SrZnVF6 [No. 149]
functional: r2SCAN+U
calculated minimum direct energy gap: 1.88 eV

Cs5ReO6 [C2/m]
functional: HSE06
calculated minimum direct energy gap: 3.64 eV
calculated band-gap energy (incl. SOC): 3.57 eV
calculated direct gap E_g,dir with spin-orbit coupling included: 3.61 eV

KCeI4 [No. 12]
functional: HSE06
calculated minimum direct energy gap: 3.53 eV

Na3Ce2SmS6 [No. 12]
functional: HSE06
remark: 4f levels left out
calculated minimum direct energy gap: 2.89 eV

NpHO [No. 166]
functional: HSE06
calculated minimum direct energy gap: 1.92 eV

rhombohedral LaCuO3
functional: GW (G0W0@r2SCAN)
calculated minimum direct energy gap: 1.66 eV
Z(VBM): 0.66
quasiparticle renormalization factor Z at the CBM: 0.64

KNiIrBr6 [No. 149]
functional: HSE06
calculated minimum direct energy gap: 3.25 eV
calculated band-gap energy (incl. SOC): 2.96 eV

Cs2B6H6 [No. 225]
functional: HSE06
calculated minimum direct energy gap: 5.34 eV
calculated band-gap energy (incl. SOC): 5.17 eV

MnAlCl6 [No. 5]
functional: HSE06
calculated minimum direct energy gap: 1.54 eV

Ba2MgSi2O7 [P-421m]
functional: GW (G0W0@r2SCAN)
calculated minimum direct energy gap: 7.61 eV
Z(VBM): 0.79
quasiparticle renormalization factor Z at the CBM: 0.87
calculated band-gap energy (incl. SOC): 7.50 eV
calculated direct gap E_g,dir with spin-orbit coupling included: 7.59 eV
experimental value: Ba2MgSi2O7 (phase not stated): band gap 7.44 eV (approximate, host of Eu-doped phosphor, photoluminescence excitation)

Rb2TlRhF6 [No. 225]
functional: HSE06
calculated minimum direct energy gap: 4.38 eV
calculated band-gap energy (incl. SOC): 4.14 eV
calculated direct gap E_g,dir with spin-orbit coupling included: 4.18 eV

Fr4RuO4 [No. 87]
functional: HSE06
calculated minimum direct energy gap: 2.10 eV

Ba2PuHfO6 [No. 148]
functional: HSE06
calculated minimum direct energy gap: 3.78 eV

K2ZnS2 [No. 72]
functional: HSE06
calculated minimum direct energy gap: 3.91 eV
calculated band-gap energy (incl. SOC): 3.90 eV
experimental value: band gap 3.9 eV (powder, diffuse reflectance)

Ti2N2BrCl [No. 25]
functional: HSE06
calculated minimum direct energy gap: 1.60 eV
calculated band-gap energy (incl. SOC): 1.60 eV

RaHg2F8 [I422]
functional: r²SCAN
calculated minimum direct energy gap: 1.07 eV
calculated band-gap energy (incl. SOC): 0.93 eV